DFT results

crystal & space group & experimental value & theory & result \\
\hline
MgTe2O5 & Pbcn & a = 7.239, b = 10.658, c = 5.988 Å (295 K, diffraction, on the paper's own axes) & r²SCAN+D3 & unit-cell parameter a 7.253 Å; b 10.636 Å; unit-cell edge length c 5.951 Å \\
ErPO4 & I41/amd & a = 6.863, c = 6.007 Å (zircon) & RPBE & unit-cell parameter a 7.008 Å; unit-cell edge length c 6.045 Å \\